Crystal  Symmetry  Case  experiment  Theory  Remark  Result
TaWMo  P3m1, trigonal  -  -  r2SCAN+rVV10  -  electronic DOS in a window of about ±0.2 eV centered on the Fermi energy 0.441 states/eV per atom; average Fermi velocity 7.401 10⁵ m/s
ordered RuCl1.5Br1.5  Amm2, orthorhombic  (001) biaxial strain, ε∥ = +2.4%, ε⊥ = 0  -  rVV10  -  electronic DOS in a window of about ±0.2 eV centered on the Fermi energy 0.810 states/eV per atom; E_strained − E_unstrained 5.891 meV per atom; mean in-plane normal stress in the tension-positive convention 1.380 GPa
CoCuAl  P3m1, trigonal  -  -  PBE+D2  -  electronic DOS in a window of about ±0.2 eV centered on the Fermi energy 0.878 states/eV per atom; average Fermi velocity 2.512 10⁵ m/s; spin polarisation near the Fermi level -53.95 %; largest atomic spin magnetic moment 1.290 Bohr magnetons
Pt3S2Se4  Cm, monoclinic  -  -  PBE+D3(BJ)  doubtful  electronic DOS in a window of about ±0.2 eV centered on the Fermi energy 0.175 states/eV per atom
NbW  Cmmm  -  -  DFT-PBEsol  -  electronic DOS in a window of about ±0.2 eV centered on the Fermi energy 0.676 states/eV per atom
ordered Sn0.5Ge0.25Si0.25  Pmm2, orthorhombic  (001) biaxial strain, ε∥ = +3%, ε⊥ = 0  -  DFT-PBEsol  doubtful  electronic DOS in a window of about ±0.2 eV centered on the Fermi energy 0.082 states/eV per atom
fluorite-type CoSi2  -  at 4 GPa  -  DFT-r2SCAN  -  electronic DOS in a window of about ±0.2 eV centered on the Fermi energy 0.312 states/eV per atom; average Fermi velocity 8.090 10⁵ m/s
LaAg3Si2  P6/mmm, hexagonal  at the lattice parameters of LaRu3Si2  -  DFT-PBEsol  doubtful  electronic DOS in a window of about ±0.2 eV centered on the Fermi energy 0.276 states/eV per atom
ordered Ta0.5Nb0.5N  P4/mmm, tetragonal  -  -  WC  doubtful  electronic DOS in a window of about ±0.2 eV centered on the Fermi energy 0.447 states/eV per atom
alpha-Ga  -  ε_[010] = -2.4%, uniaxial  -  DFT-PBEsol  -  electronic DOS in a window of about ±0.2 eV centered on the Fermi energy 0.232 states/eV per atom; E_strained − E_unstrained 3.799 meV per atom; uniaxial stress σ (positive in tension) -2.354 GPa
CaMnBiBr  Pmm2, orthorhombic  -  -  DFT-PBEsol  not the ground state; doubtful  electronic DOS in a window of about ±0.2 eV centered on the Fermi energy 0.264 states/eV per atom; spin polarisation near the Fermi level -54.01 %
AuGaNI  R3m, rhombohedral  -  -  rev-vdW-DF2  -  electronic DOS in a window of about ±0.2 eV centered on the Fermi energy 0.338 states/eV per atom; average Fermi velocity 6.074 10⁵ m/s
MnP-type FeP  Pnma  +1.12% shear strain between [010] and [001]  -  DFT-PBEsol  doubtful  electronic DOS in a window of about ±0.2 eV centered on the Fermi energy 0.267 states/eV per atom
TiSSe  -  sheet  -  rSCAN  -  electronic DOS in a window of about ±0.2 eV centered on the Fermi energy 0.139 states/eV per atom
TiMoCo6  P-6m2  +1.2% biaxial strain in the (0001) plane  -  DFT-PBEsol  -  electronic DOS in a window of about ±0.2 eV centered on the Fermi energy 0.967 states/eV per atom; E_strained − E_unstrained 5.473 meV per atom; mean in-plane normal stress in the tension-positive convention 6.331 GPa
PtTe  R-3m, rhombohedral  under biaxial strain of +1% in the (0001) plane  -  rev-vdW-DF2  -  electronic DOS in a window of about ±0.2 eV centered on the Fermi energy 0.494 states/eV per atom; average Fermi velocity 7.662 10⁵ m/s; E_strained − E_unstrained 2.191 meV per atom; mean in-plane normal stress in the tension-positive convention 1.466 GPa
NbCoCu  Imma, orthorhombic  ε_[001] = -2.4%, uniaxial  -  DFT-PBEsol  -  electronic DOS in a window of about ±0.2 eV centered on the Fermi energy 1.288 states/eV per atom; spin polarisation near the Fermi level 4.07 %; largest atomic spin magnetic moment 0.210 Bohr magnetons; E_strained − E_unstrained 4.253 meV per atom; uniaxial stress σ (positive in tension) -4.333 GPa
InGaNSb  Pmm2, orthorhombic  -  -  PBEsol+D3(BJ)  -  electronic DOS in a window of about ±0.2 eV centered on the Fermi energy 0.276 states/eV per atom; average Fermi velocity 7.679 10⁵ m/s
TaMoSe3Te  -  isolated sheet, isotropic in-plane strain of +2%  -  DFT (LDA)  -  electronic DOS in a window of about ±0.2 eV centered on the Fermi energy 0.576 states/eV per atom; E_strained − E_unstrained 7.773 meV per atom; mean in-plane 2D stress (positive = tensile) 2.195 N/m
CuAu-type NiPt  -  -  Ni0.5Pt0.5 (alloy, Fm-3m): ordered moment = 0.28 μB (for Ni, magnetic diffuse neutron scattering)  DFT-PBEsol  -  electronic DOS in a window of about ±0.2 eV centered on the Fermi energy 1.535 states/eV per atom; average Fermi velocity 3.166 10⁵ m/s; spin polarisation near the Fermi level -59.56 %; largest atomic spin magnetic moment 0.765 Bohr magnetons
α′-CoFe  -  at 3 GPa  CoFe (CuZn type, Pm-3m) at ambient pressure: ordered moment = 3 μB (for Fe, ordered state)  DFT-PBEsol  -  electronic DOS in a window of about ±0.2 eV centered on the Fermi energy 0.731 states/eV per atom; average Fermi velocity 3.829 10⁵ m/s; spin polarisation near the Fermi level -57.57 %; largest atomic spin magnetic moment 2.725 Bohr magnetons
Cu  Fm-3m, cubic  uniaxial ε_[111] = +2.4%, ε⊥ = 0  -  DFT-PBEsol  -  electronic DOS in a window of about ±0.2 eV centered on the Fermi energy 0.301 states/eV per atom; average Fermi velocity 10.81 10⁵ m/s; E_strained − E_unstrained 3.200 meV per atom
In2GaPAs2  Immm  at 4 GPa  -  DFT-r2SCAN  -  electronic DOS in a window of about ±0.2 eV centered on the Fermi energy 0.480 states/eV per atom
ordered Sr0.5Ca0.5TaO3  P4/mmm, tetragonal  -  -  PW91  -  electronic DOS in a window of about ±0.2 eV centered on the Fermi energy 0.245 states/eV per atom
CSi7  Amm2, orthorhombic  -  -  DFT-r2SCAN  -  electronic DOS in a window of about ±0.2 eV centered on the Fermi energy 0.069 states/eV per atom
delta-AuSn  P63/mmc  +1.5% shear strain between [0001] and [11-20]  -  DFT-PBEsol  -  electronic DOS in a window of about ±0.2 eV centered on the Fermi energy 0.319 states/eV per atom; average Fermi velocity 11.37 10⁵ m/s; E_strained − E_unstrained 0.407 meV per atom; shear stress 0.408 GPa
ordered Ta0.5Nb1.5CN  Pm, monoclinic  -  -  DFT-PBE  -  electronic DOS in a window of about ±0.2 eV centered on the Fermi energy 0.521 states/eV per atom
TiMoSe4  P-6m2, hexagonal  -  -  r2SCAN+rVV10  -  electronic DOS in a window of about ±0.2 eV centered on the Fermi energy 0.174 states/eV per atom
CrFeAl2Ge2  P-4m2, tetragonal  under biaxial strain of +2% in the (100) plane  -  DFT-PBEsol  -  electronic DOS in a window of about ±0.2 eV centered on the Fermi energy 0.467 states/eV per atom; spin polarisation near the Fermi level -33.63 %; largest atomic spin magnetic moment 1.849 Bohr magnetons; E_strained − E_unstrained 8.766 meV per atom; mean in-plane normal stress in the tension-positive convention 4.767 GPa
dhcp Pd  P63/mmc, hexagonal  (0001) biaxial strain, ε∥ = +3%, ε⊥ = 0  -  DFT-PBE  -  electronic DOS in a window of about ±0.2 eV centered on the Fermi energy 2.411 states/eV per atom; average Fermi velocity 2.022 10⁵ m/s; E_strained − E_unstrained 29.46 meV per atom; mean in-plane normal stress in the tension-positive convention 9.196 GPa
A15 V3Si  -  under biaxial strain of -0.5% in the (111) plane  -  revTPSS  -  electronic DOS in a window of about ±0.2 eV centered on the Fermi energy 1.497 states/eV per atom
ordered ReS0.5SeTe0.5  P3m1, trigonal  -  -  DFT-PBEsol  -  electronic DOS in a window of about ±0.2 eV centered on the Fermi energy 0.748 states/eV per atom; spin polarisation near the Fermi level 18.66 %; largest atomic spin magnetic moment 0.283 Bohr magnetons